Simulation summary

MACE-MPA-0 (machine-learned potential) run on AlIn2P2As (#156) (remark: without LO-TO splitting) finished: highest Γ-point phonon frequency = 406 cm^-1
LDA run on CuPt-ordered In2PAs, -1% uniaxial strain along [0001] (remark: without LO-TO splitting) finished: highest Γ-point phonon frequency = 314 cm^-1
GGA-PBEsol run on nitratine (NaNO3), -0.75% biaxial strain in the (0001) plane (remark: without LO-TO splitting) finished: highest Γ-point phonon frequency = 1413 cm^-1 [experiment: NaNO3 (R-3c): highest zone-centre phonon 1384 cm⁻¹ (powder, film, micro-Raman)]
MACE-MPA-0 (machine-learned potential) run on Ge5S2Se3 (#12) (remark: without LO-TO splitting) finished: highest Γ-point phonon frequency = 194 cm^-1
MACE-MPA-0 (machine-learned potential) run on TiPtLa2S6 (#225) (remark: without LO-TO splitting) finished: highest Γ-point phonon frequency = 427 cm^-1
GGA-PBE run on Li2SnF6 (P-31m) (remark: without LO-TO splitting) finished: highest Γ-point phonon frequency = 532 cm^-1
PET-OMAD-S (machine-learned potential) run on YSc2InN4 (I-4m2) (remark: without LO-TO splitting) finished: highest Γ-point phonon frequency = 514 cm^-1
SevenNet-l3i5 (machine-learned potential) run on Al2YScO6 (#123) (remark: without LO-TO splitting) finished: highest Γ-point phonon frequency = 818 cm^-1
SevenNet-0+D3(BJ) (machine-learned potential) run on Hg4CdS5 (#119) (remark: without LO-TO splitting) finished: highest Γ-point phonon frequency = 269 cm^-1
MACE-MPA-0 (machine-learned potential) run on NiCo2Fe (#25) (remark: without LO-TO splitting) finished: highest Γ-point phonon frequency = 243 cm^-1
PET-OMAD-S (machine-learned potential) run on LiPd3 (#221) (remark: without LO-TO splitting) finished: highest Γ-point phonon frequency = 366 cm^-1
SevenNet-l3i5 (machine-learned potential) run on CdZnS2O8 (#38) (remark: without LO-TO splitting) finished: highest Γ-point phonon frequency = 1086 cm^-1
GGA-PBEsol run on AuTlTe2 (I-4m2), -0.75% biaxial strain in the (001) plane (remark: without LO-TO splitting) finished: highest Γ-point phonon frequency = 139 cm^-1
PET-OMAD-S (machine-learned potential) run on Zn2HgMgO4 (#156) (remark: without LO-TO splitting) finished: highest Γ-point phonon frequency = 589 cm^-1
GGA-PBEsol run on tetragonal InLiO2, +3% biaxial strain in the (001) plane, other dimensions held (remark: without LO-TO splitting) finished: highest Γ-point phonon frequency = 487 cm^-1
PET-OMat-S (machine-learned potential) run on B2 TlCa (remark: without LO-TO splitting) finished: highest Γ-point phonon frequency = 118 cm^-1
GGA-PBE run on B2 AlRu (#221), +2.4% uniaxial strain along [001] (remark: without LO-TO splitting) finished: highest Γ-point phonon frequency = 307 cm^-1
PET-OMAD-S (machine-learned potential) run on WSbBi (Pmn21) (remark: doubtful: it relaxed to a cell whose proportions differ from the given one's by over 8%; without LO-TO splitting) finished: highest Γ-point phonon frequency = 214 cm^-1
SevenNet-0+D3(BJ) (machine-learned potential) run on TiZr2HfSe8 (#121) (remark: without LO-TO splitting) finished: highest Γ-point phonon frequency = 243 cm^-1
LDA run on tetragonal PdBi2, -2.4% uniaxial strain along [110] (remark: without LO-TO splitting) finished: highest Γ-point phonon frequency = 112 cm^-1
PET-OMAD-S (machine-learned potential) run on zinc-blende GaP, +2% biaxial strain in the (110) plane, other dimensions held (remark: without LO-TO splitting) finished: highest Γ-point phonon frequency = 333 cm^-1 [experiment: unstrained GaP (F-43m): highest zone-centre phonon 364.8 cm⁻¹ (far-infrared ellipsometry)]
MACE-MPA-0 (machine-learned potential) run on ThAu2 (P6/mmm) (remark: without LO-TO splitting) finished: highest Γ-point phonon frequency = 131 cm^-1
PET-OMAD-S (machine-learned potential) run on Y3Si2Cl (P-3m1) (remark: without LO-TO splitting) finished: highest Γ-point phonon frequency = 304 cm^-1
PET-OMat-S (machine-learned potential) run on SnS, 2D sheet, +3.2% uniaxial strain along a shortest lattice vector (remark: without LO-TO splitting) finished: highest Γ-point phonon frequency = 297 cm^-1